First-principles data

According to r2SCAN, quartz-type BPO₄ in P3₁21, #152 has a root-mean-square displacement of boron along the c axis at 298 K of 0.064 angstrom, a root-mean-square displacement of boron perpendicular to the c axis at 298 K of 0.066 angstrom, a root-mean-square displacement of phosphorus along the c axis at 298 K of 0.054 angstrom, a root-mean-square displacement of phosphorus perpendicular to the c axis at 298 K of 0.056 angstrom, a root-mean-square displacement of oxygen along the c axis at 298 K of 0.078 angstrom and a root-mean-square displacement of oxygen perpendicular to the c axis at 298 K of 0.080 angstrom.

At the r2SCAN level, MgNb₂Co₂ in P4/mbm, #127 shows a Curie–Weiss temperature of -301 K, a width of the magnon spectrum of 519 meV, a spin-wave velocity v_sw (maximum) of 180 km s⁻¹ and a lowest spin-wave speed c_min of 93 km s⁻¹.

According to r²SCAN + SOC, FeRh2Ir in I-4m2 has an anisotropy constant K of 0.20 MJ/m³ and a MCA energy of 0.068 meV per magnetic atom.

According to r²SCAN shifted to the HSE06 gap, SrF3 in P21/m has an Abbe value of 14.

At the r2SCAN level, AgZn₃InS₅ in P1, #1 shows a polaron mass for holes of 1.4 mₑ.

At the HSE06 + SOC level, holes in the valence band of CdSb₂O₆ in P3̄1m, #162 shows a thermoelectric power at 600 K and a carrier density of 1e+18 cm⁻³ of 877 μV K⁻¹, a thermoelectric power at 600 K and a carrier density of 1e+19 cm⁻³ of 679 μV K⁻¹, a thermoelectric power at 600 K and a carrier density of 1e+20 cm⁻³ of 480 μV K⁻¹ and a thermoelectric power at 600 K and a carrier density of 1e+21 cm⁻³ of 282 μV K⁻¹.

At the r²SCAN shifted to the HSE06 gap level, Sr₇Ir₄O₁₅ in P2₁, #4 shows a direct absorption edge (α = 10 μm⁻¹) of 1.98 eV.

According to r²SCAN + SOC, Cs2NaCrBr6 in P-3m1 has an orbital moment per Cr atom for M ∥ [−0.17 0.17 1] of 0.016 μB and an orbital moment per Br atom for M ∥ [−0.17 0.17 1] of 0.003 μB.

According to HSE06 + SOC, holes in the valence band of Ca₃Pb in Pm3̄m, #221 has a thermoelectric power at 900 K and a carrier density of 1e+18 cm⁻³ of -58 μV K⁻¹, a thermoelectric power at 900 K and a carrier density of 1e+19 cm⁻³ of -57 μV K⁻¹, a thermoelectric power at 900 K and a carrier density of 1e+20 cm⁻³ of -44 μV K⁻¹ and a thermoelectric power at 900 K and a carrier density of 1e+21 cm⁻³ of 66 μV K⁻¹.

At the r2SCAN level, La₅Ga₂Te in I4/mcm, #140 shows a universal anisotropy of 0.46.

At the r²SCAN + SOC level, B2 CoGa in Pm3̄m, #221 shows a μ_orb of Co (spins ∥ a) of 0.033 μB.

According to r²SCAN+rVV10 with HSE06 band edges, monolayer Bi2Te3 on Mo(100) (remark: the sheet didn't stay whole; this method failed a lab check: a barrier's change between two contacts, against spectra) has a φ_Bn of -0.778 eV and a φ_Bp of 1.216 eV.

At the r²SCAN+rVV10 with HSE06 band edges level, Pbcn BiVO₄(010)/P4₃2₁2 ZnP₂(001) (remark: this method missed its lab check) shows a conduction band discontinuity ΔE_c (positive if higher in BiVO₄) of -0.90 eV.

At the r²SCAN with HSE06 band edges level, Co replacing Al (Co(Al)) in sillimanite (Al₂SiO₅) (4a site (0, 0, 0), most favorable growth conditions for the defect) shows a formation energy in the +2 charge state with the Fermi level at the valence band maximum of -0.52 eV, a formation energy in the +1 charge state with the Fermi level at the valence band maximum of -0.65 eV and a formation energy in the 0 charge state with the Fermi level at the valence band maximum of 0.66 eV.

According to r2SCAN, gold-197 Mössbauer spectra of Ca₂CuAu₆ in P3̄m1, #164 has a ΔE_Q(Au) of -1.98 mm/s, an electric field gradient (EFG) V_zz at gold nuclei of -18.2 ×10²¹ V/m² and an EFG asymmetry parameter η at the Au site of 0.39.

At the HSE06 level, a random alloy of Cd0.1Zn0.9SnAs2 in I-42d shows a bandgap calculated with spin–orbit coupling (SOC) of 0.60 eV and a calculated band gap bowing parameter of 0.11 eV.

At the r²SCAN with HSE06 band edges level, Nb replacing Mo (Nb(Mo)) in Ag₆Mo₁₀O₃₃ in P1̄, #2 (2i site at (0.18, -0.0, 0.68), in equilibrium with the host's decomposition products) (remark: further charges may be stable) shows a defect formation energy E^f for a mid-gap Fermi level of 0.93 eV.

According to HSE06 + SOC, holes in the valence band of AlPSe₄ in P4̄2c, #112 has a thermoelectric power at 600 K and a carrier density of 1e+18 cm⁻³ of 605 μV K⁻¹, a thermoelectric power at 600 K and a carrier density of 1e+19 cm⁻³ of 408 μV K⁻¹, a thermoelectric power at 600 K and a carrier density of 1e+20 cm⁻³ of 226 μV K⁻¹ and a thermoelectric power at 600 K and a carrier density of 1e+21 cm⁻³ of 102 μV K⁻¹.

According to r2SCAN, La₃Os₂O₁₀ in C2/m, #12 has an electric field gradient (EFG) V_zz at osmium nuclei of 25.5 ×10²¹ V/m², an EFG asymmetry parameter η at the Os site of 0.04, an abs(C_Q) for Os of 530 MHz and a highest ν_NQR(Os) of 265 MHz.

At the r²SCAN + SOC level, CoNi₂CuN in P4/mmm, #123 shows a μ_orb of Co (spins ∥ a) of 0.037 μB.

According to r2SCAN, the 197Au Mössbauer spectrum of CoPd4Au in Pmmm has a ΔE_Q(Au) of -0.38 mm/s, an electric field gradient (EFG) V_zz at gold nuclei of -3.23 ×10²¹ V/m² and an EFG asymmetry parameter η at the Au site of 0.84.

According to r2SCAN, a pair made of Hf replacing Al and N replacing O (Hf(Al)–N(O)) in rhombohedral perovskite LaAlO₃ has a metastable transition level ε(+2/+3) measured from the VBM of 0.20 eV, a metastable transition level ε(+1/+2) measured from the VBM of 0.45 eV and a metastable transition level ε(0/+1) measured from the VBM of 0.69 eV.

According to r²SCAN with HSE06 band edges, a Nb monovacancy (V(Nb)) in Li₄TaNb₃O₁₂ in R3, #146 (3a site (0, 0, 0.86), most favorable growth conditions for the defect) has a formation energy in the +2 charge state with the Fermi level at the valence band maximum of 3.26 eV, a formation energy in the +1 charge state with the Fermi level at the valence band maximum of 5.08 eV, a formation energy in the 0 charge state with the Fermi level at the valence band maximum of 6.30 eV and a formation energy in the -1 charge state with the Fermi level at the valence band maximum of 8.67 eV.

According to r2SCAN, the 197Au Mössbauer spectrum of Ag2Au4In in I4/mmm has a ΔE_Q(Au) of -1.15 mm/s, an electric field gradient (EFG) V_zz at gold nuclei of -10.0 ×10²¹ V/m² and an EFG asymmetry parameter η at the Au site of 0.74.

According to r2SCAN, Y₂VO₄(AsO₄) in I4̄m2, #119 has a root-mean-square displacement of oxygen along the c axis at 298 K of 0.080 angstrom and a root-mean-square displacement of oxygen perpendicular to the c axis at 298 K of 0.098 angstrom.

At the r²SCAN+rVV10 with HSE06 band edges level, Nb replacing Zr (Nb(Zr)) in β-ZrNBr (defect formation energy minimized over growth conditions) (remark: further charges may be stable) shows a formation energy in the +1 charge state with the Fermi level at the valence band maximum of -1.43 eV and a formation energy in the 0 charge state with the Fermi level at the valence band maximum of 0.84 eV.

At the r2SCAN level, the a-Ti₀.₇Ta₀.₃O₁.₅₆N₀.₃₉/GaN interface (remark: a learned potential made the glass) shows a dielectric layer mass density of 4.847 g/cc and an electronic contribution to the insulator's dielectric constant of 5.199.

According to HSE06 + SOC, holes in Ba5Ti2N6 in P-1 has a max. power factor/τ (T = 600 K) of 15 ×10¹⁰ W/(m K² s) and a max. power factor/τ (T = 900 K) of 15 ×10¹⁰ W/(m K² s).

At the r2SCAN level, Cs₄RbAu₂H in C2/m, #12 shows a number of electrons outside the atoms per formula unit of 0.12.

At the LAK level, Ni₃Sn₄ in C2/m, #12 shows a formation energy per atom of 0.00 eV/atom. Experimentally, it has a formation enthalpy of -0.249 eV per atom.

According to r2SCAN, SrPtAuAl₅ in Imm2, #44 has an electric field gradient (EFG) V_zz at platinum nuclei of -1.85 ×10²¹ V/m² and an EFG asymmetry parameter η at the Pt site of 0.71.

At the r²SCAN+rVV10 level, KHg₂SeBr₈ in P1̄, #2 shows an abs(C_Q) for Hg of 474 MHz and a highest ν_NQR(Hg) of 237 MHz.